Compound; Space group; System; experiment; Method; Remark; Result
yttrium molybdenum oxide Y5Mo2O12; C2/m; uniaxial strain ε = +3% along [100]; Y5Mo2O12 (C2/m): a = 12.238, b = 5.718, c = 7.484 Å (single crystal, single-crystal X-ray diffraction, on the paper's own axes); r²SCAN; -; "a-axis lattice constant 12.63 Å; b-axis lattice constant 5.680 Å; length of lattice vector c 7.465 Å; density 5.423 g cm⁻³; mean nearest-neighbor separation 2.112 Å; shortest Mo–X distance (X in the first shell) 1.934 Å"
Cd6S2SeTe3; Cm; -; -; GGA-PBEsol; -; E_form -0.46 eV atom⁻¹
strontium ruthenium iron sulfide Sr3RuFe2S9; P-3m1; -; -; r²SCAN; doubtful; atomic volume 20.8 A^3/atom
In3GaTeSe3; Pm; Pm order with 39% unlike pairs; -; rev-vdW-DF2; -; "a-axis lattice constant 7.035 Å; b-axis lattice constant 4.077 Å; length of lattice vector c 17.05 Å; density 5.337 g cm⁻³; mean nearest-neighbor separation 2.659 Å; conventional unit-cell parameter β 97.75 deg"
niobium vanadium oxide Nb3VO8; Pmmm; -; -; GGA-PBEsol; -; magnetic moment 0.19 μB per atom
Sr3MnBi2O9; P-3m1; -; -; HSE; -; computed bandgap 0.00 eV
CPb3; Pmmn; -; -; HSE; doubtful: it includes the strain energy of another functional's geometry; E_form 0.91 eV atom⁻¹
TiNb3CN3; P3m1; (0001)-plane biaxial strain: +1.6%, cell clamped out of plane; -; OFR2; -; "DOS within ~0.2 eV of EF 0.454 states/eV per atom; strain energy per atom 9.401 meV per atom; ⟨σ∥⟩ (tension positive) 8.903 GPa"
2H-WSe2; P63/mmc; -; WSe2 (monolayer, P63/mmc): hole mass 0.45 m_e (monolayer, temperature dependence of Shubnikov-de Haas oscillation amplitude); rev-vdW-DF2; -; "harmonic mean of the directional hole effective masses 0.897 mₑ; median energy of optical transitions 4.003 eV"
LiC2S2; C2/m; -; -; HSE; -; E_form -0.11 eV atom⁻¹
titanium silver germanide TiAgGe2; P4/nmm; -; -; r²SCAN; -; "DOS within ~0.2 eV of EF 0.469 states/eV per atom; G_VRH 57.08 GPa; Young's modulus E in the Hill approximation 146.9 GPa; single-crystal elastic constant C11 183.0 GPa; single-crystal elastic constant C12 111.5 GPa; single-crystal elastic constant C13 75.13 GPa"
chromium manganese sulfide CrMn3S6; R-3; -; -; HSE; -; highest spin moment of any atom 3.926 μ_B
hafnium zirconium cobalt antimonide Hf3Zr3CoSb2; P-62m; -; -; mBEEF; -; DOS within ~0.2 eV of EF 0.748 states/eV per atom
Cu2MnGeSe4; I-42m; -; -; LDA; doubtful: it includes the strain energy of another functional's geometry; E_form -0.15 eV atom⁻¹
yttrium hafnium nitride Y3HfN4; Cmmm; -; -; HSE; -; DOS within ~0.2 eV of EF 0.117 states/eV per atom
RbAg3S2; C2/m; -; -; EV93; -; computed bandgap 0.70 eV